DFT results

Task: estimate the HSE06 hybrid DFT result for P replacing O (PO) (2-fold site) in NaBiHf2O6 (space group R3) (sublattice concentration 1/18).
Answer: total magnetic moment per cell 1 μB

Q: What does MACE-MPA-0 (machine-learned potential) give for Hf2FeCo4Ni2 (space group C2)?
A: The bulk modulus is 173 GPa.

Task: estimate the DFT (PBEsol) result for LaRuIrP2 (space group P4/nmm).
Answer: elastic modulus C33 284.6 GPa, elastic modulus C44 90.37 GPa, Voigt-Reuss-Hill Poisson ratio ν_VRH 0.285, polycrystalline longitudinal elastic wave velocity v_l 5.570 km s⁻¹, transverse sound velocity v_t of the polycrystalline aggregate 3.054 km s⁻¹ and Debye temperature (elastic) 397.6 K

Q: What does HSE06 hybrid DFT give for Cs replacing K (CsK) in cubic perovskite KTaO3 (sublattice concentration 1/8)?
A: The calculated largest spacing between adjacent energy levels near the Fermi level is 3.445 eV and the calculated HOMO-LUMO energy gap ΔE_HL is 3.445 eV.
As measured, undoped KTaO3 (Pm-3m) has a band gap of 3.6 eV (powder, diffuse reflectance absorption spectroscopy).

Q: What does DFT (PBEsol) give for CaPd2In7 (space group I4/mmm)?
A: The elastic modulus C33 is 108.1 GPa, the elastic modulus C44 is 25.23 GPa, the Voigt-Reuss-Hill Poisson ratio ν_VRH is 0.315, the polycrystalline longitudinal elastic wave velocity v_l is 3.672 km s⁻¹, the transverse sound velocity v_t of the polycrystalline aggregate is 1.907 km s⁻¹ and the Debye temperature (elastic) is 224.6 K.

Task: estimate the r2SCAN meta-GGA result for Sc5MoN6 (space group C2/m).
Answer: electronic DOS in a window of about ±0.4 eV centered on the Fermi energy 0.379 states/eV per atom

Task: estimate the r2SCAN meta-GGA result for the (1 1 0) surface of ordered Ba0.5Ca0.5 (space group P4/nmm) (slab thickness = 9.9 Å).
Answer: average nearest-neighbor distance 3.890 Å, geometric slab thickness excluding atomic radii 7.037 Å and minimum nearest-neighbour distance 3.731 Å

Q: What does PBEsol+U give for a (110) slab of LaYRhCu (~10 Å thick) (remark: doubtful)?
A: The electronic DOS in a window of about ±0.2 eV centered on the Fermi energy is 0.874 states/eV per atom.

Task: estimate the HSE06 hybrid DFT result for Al replacing Si (AlSi) in CaZn2Si2 (space group I4/mmm) (sublattice concentration 1/10).
Answer: electronic DOS in a window of about ±0.4 eV centered on the Fermi energy 0.155 states/eV per atom

Q: What does optB88-vdW give for the (10-10) surface of Y3MnAl3Ge2 (space group P-62m) (11.9 Å film) (remark: not the ground state)?
A: The net magnetic moment μ is 0.3 μB per atom.

Q: What does DFT (PBEsol) give for a (100) slab of LaTi2Ga4 (≈14-Å-thick layer, indices in the ordered crystal's lattice basis)?
A: The calculated bandgap energy is 0.0 eV.

Task: estimate the r2SCAN+SOC result for a neutral Cu-site vacancy (VCu) in Pt9Cu3B5 (space group P-62m) (calculated in a cell of 34 atoms).
Answer: electronic DOS in a window of about ±0.4 eV centered on the Fermi energy 0.255 states/eV per atom

Q: What does r2SCAN meta-GGA give for the (1 0 0) surface of Pt2AgZn2 (space group P4/mbm) (slab thickness = 11.0 Å)?
A: The electronic DOS in a window of about ±0.2 eV centered on the Fermi energy is 0.239 states/eV per atom.

Q: What does DFT (PBEsol) give for the (1 0 0) surface of Co2Pt (space group Pnma) (slab thickness = 5.1 Å)?
A: The electronic DOS in a window of about ±0.2 eV centered on the Fermi energy is 1.076 states/eV per atom, the near-E_F spin polarization is -58.78 % and the maximum site-projected spin moment is 1.985 μB.

Q: What does DFT (PBEsol) give for ScTi4Ir5 (space group P4/mmm) (remark: without LO-TO splitting)?
A: The highest Γ-point phonon frequency is 317 cm^-1.

Task: estimate the HSEsol result for a sheet of SnH2F2 (space group P21) (2 layers).
Answer: calculated bandgap energy 5.0 eV

Task: estimate the vdW-DF-C09 result for La2RuAgC (space group P4/mmm).
Answer: electronic DOS in a window of about ±0.4 eV centered on the Fermi energy 0.551 states/eV per atom

Task: estimate the HSEsol result for the (010) surface of CdSnO3 (space group P21/m) (8.1 Å film) (remark: doubtful: it includes the strain energy of another functional's geometry).
Answer: specific surface energy 1.3 J/m²

Task: estimate the DFT-LDA result for a neutral As-site vacancy (VAs) (site 5 of 6) in ordered In0.125Al0.875As (space group Pmm2) (32-atom cell, chemical potentials of the pure elements) (remark: doubtful: it includes the strain energy of another functional's geometry).
Answer: ΔE_f 4.2 eV

Task: estimate the SevenNet-0 (machine-learned potential) result for a neutral Ga self-interstitial (Ga_{i}) in GaAl5As4Sb2 (space group P2) (24-atom cell, chemical potentials of the pure elements).
Answer: ΔE_f 1.6 eV

Q: What does HSE12s give for Au replacing Zn (AuZn) (8-fold site) in Ca4Zn3Sn (space group R-3m) (sublattice concentration 1/12)?
A: The electronic DOS in a window of about ±0.4 eV centered on the Fermi energy is 0.525 states/eV per atom.

Q: What does DFT (PBEsol) give for neutral antisite Pt on the Pd sublattice (PtPd) (site 7 of 7) in Pt3Pd13 (space group Amm2) (Pt-rich case, periodic cell with 32 atoms)?
A: The ΔE_f is -0.1 eV.

Task: estimate the MACE-MPA-0 (machine-learned potential) result for BaSrCuAsO (space group Pm).
Answer: bulk modulus 52 GPa

Task: estimate the AM05 result for a neutral Ga-site vacancy (VGa) (next to 4 P) in Ga4NP2As (space group Pmm2) (32-atom cell, chemical potentials of the pure elements) (remark: doubtful: it includes the strain energy of another functional's geometry).
Answer: ΔE_f 3.8 eV

Q: What does HSE06 hybrid DFT give for the (1 0 0) surface of Pd4AgSn (space group C2/m) (slab thickness = 12.6 Å)?
A: The calculated bandgap energy is 0.0 eV.

Q: What does DFT-LDA give for MnFe2Ga (space group Fm-3m) (remark: not the ground state)?
A: The electronic DOS in a window of about ±0.2 eV centered on the Fermi energy is 0.529 states/eV per atom, the mean Fermi velocity ⟨v_F⟩ is 1.485 10⁵ m/s, the near-E_F spin polarization is 74.62 % and the maximum site-projected spin moment is 2.294 μB.

Task: estimate the DFT (PBEsol) result for Tl3SbAs2Te6 (space group C2/m) (remark: doubtful: it relaxed to a cell whose proportions differ from the given one's by over 8%).
Answer: transverse sound velocity v_t of the polycrystalline aggregate 1.739 km s⁻¹ and Debye temperature (elastic) 184.3 K

Task: estimate the HSE06 hybrid DFT result for a neutral Cu self-interstitial (Cu_{i}) in KCuS (space group P63/mmc) (calculated in a cell of 24 atoms) (remark: doubtful).
Answer: calculated largest spacing between adjacent energy levels near the Fermi level 0.771 eV

Task: estimate the r2SCAN meta-GGA result for RuPtAl2 (space group P4/mmm).
Answer: lattice constant a 4.176 Å and c 3.121 Å

Task: estimate the rVV10 result for a two-dimensional structure of ordered In0.5Ga0.5Se (space group Pmma) (2-layer stack).
Answer: harmonic mean of the directional hole effective masses 1.733 m0

Task: estimate the WC result for Cl replacing Br (ClBr) in a sheet of ZrS2Br2 (6.25% Cl substitution).
Answer: calculated largest spacing between adjacent energy levels near the Fermi level 1.491 eV and calculated HOMO-LUMO energy gap ΔE_HL 1.491 eV

Q: What does r2SCAN meta-GGA give for a neutral S-site vacancy (VS) in ordered GaSe0.5S0.5 (space group R-3m) (32-atom cell, chemical potentials of the pure elements) (remark: doubtful: it includes the strain energy of another functional's geometry)?
A: The ΔE_f is 3.5 eV.